According to r²SCAN, hexagonal Bi [P63/mmc] has a density of states N(E) averaged over approximately EF ± 0.4 eV of 0.609 states/eV per atom and an energy relative to the R-3m phase of 252.3 meV per atom.
According to PBE, trigonal ZrCdNSb [P3m1] has a volume per atom of 25.2 A^3/atom.
At the LDA level, Sn3S4Se2 [P-3m1] (-1.5% biaxial strain in the (0001) plane) shows an orientationally averaged effective hole mass (harmonic average) of 0.501 m_0.
According to vdW-DF-C09, orthorhombic La-Fe-Ni-Ga compound La2FeNiGa4 [Amm2] (biaxially strained by +1.2% in the (001) plane) has a theoretical bandgap energy of 0.00 eV.
According to PBE, Pb2ScTaS6 [C2/m] (+0.5% uniaxial strain along [100]) has an orientationally averaged effective hole mass (harmonic average) of 0.489 m_0, an E(ε) − E(0) of 0.127 meV per atom and a tension-positive uniaxial stress of 0.386 GPa.
According to PET-OMat-S (machine-learned potential), orthorhombic AlGaBP3 [C2221] has a volume per atom of 17.3 A^3/atom.
According to rVV10, hexagonal molybdenum tantalum telluride MoTaTe4 [P-6m2] has an enthalpy of formation of -0.20 eV/atom.
At the r²SCAN+rVV10 level, rhombohedral HfSi2N4 [R3m] (remark: doubtful) shows an orientationally averaged effective hole mass (harmonic average) of 0.848 m_0.
When MnO (R-3m) is measured, the ordered moment is 4.61 μB (for Mn, 2 K, neutron powder diffraction). At the r²SCAN level, rhombohedral manganese oxide MnO [R-3m] shows a largest atomic spin magnetic moment of 4.445 Bohr magnetons.
At the r²SCAN level, tetragonal aluminum sulfide AlS [I4/mcm] (at 2 GPa) shows a volume per atom of 20.0 A^3/atom.
According to LDA, WC-type MoN [P-6m2] has a density of states N(E) averaged over approximately EF ± 0.2 eV of 0.523 states/eV per atom and an average band velocity magnitude at EF of 6.467 10⁵ m/s.
According to revPBE, an ultrathin sheet of BiSb5Te9 (in-plane uniaxial ε = -2%, ⊥ shortest lattice translation) has a theoretical minimum direct band gap of 0.889 eV.